tetragonal AgRbS in P4/nmm, using the RbNaS cell parameters; HSE06+D3(BJ); calculated minimum direct band gap: 1.695 eV
hexagonal V3S4 (trivanadium tetrasulfide) in P63/m, +1.6% axial strain along [11-20] at fixed cross-section; r²SCAN; mean nearest-neighbour distance: 2.335 angstrom; min. S–1NN distance: 2.315 angstrom; maximum first-shell S–neighbour separation r_max: 2.573 angstrom
orthorhombic ordered In0.2Ga0.2Al0.6P in Imm2, (010) in-plane biaxial strain of +2.4%; PET-OMat-S (machine-learned potential); mean atomic volume: 23 Å³/atom
MnCoNi2B2 in Fmm2; PET-OMat-S (machine-learned potential); mean atomic volume: 9 Å³/atom
rhombohedral ordered Hf0.5Zr0.5O2 in R-3m; r²SCAN; calculated band-gap energy: 3.9 eV
trigonal ordered Mg0.5Zn0.5S0.5Se0.5 in P3m1; CHGNet 0.3.0+D3(BJ) (machine-learned potential); GH: 10.28 GPa; isotropic Young's modulus in the Voigt–Reuss–Hill (VRH) scheme: 29.07 GPa; C11: 73.18 GPa; C12: 50.52 GPa; C13: 44.15 GPa; C33: 84.77 GPa
rhombohedral TiFe2BaO6 in R3, +2% axial strain along [0001] at fixed cross-section; SCAN (remark: doubtful); electron effective mass: 6.03 mₑ
cubic Ni4Sm3Si4 in I-43m; GGA-PBE (remark: 4f levels left out); calculated lowest unoccupied minus highest occupied band energy on the Brillouin-zone sampling grid (can exceed the band gap, 0 if smaller than 0.1 eV): 0.00 eV
α-quartz SiO2 in P3221; GGA-PBEsol (remark: without LO-TO splitting); ω_max(Γ): 1140 cm-1; vs expt.: highest zone-centre phonon 1157 cm⁻¹ (1.5 K, infrared reflectivity fit)
orthorhombic Mo3NbS8 in Imm2, (001) in-plane biaxial strain of +1%; GFN1-xTB (tight binding); calculated band-gap energy: 0.0 eV
Tl4Ga4SSe7 in Pm, +3% biaxial strain in the (001) plane, other dimensions held; rev-vdW-DF2; mean nearest-neighbour distance: 2.565 angstrom; min. S–1NN distance: 2.637 angstrom; maximum first-shell S–neighbour separation r_max: 2.639 angstrom
hexagonal NbScN2Br2 in P-6m2; MACE-MPA-0 (machine-learned potential); mean atomic volume: 19 Å³/atom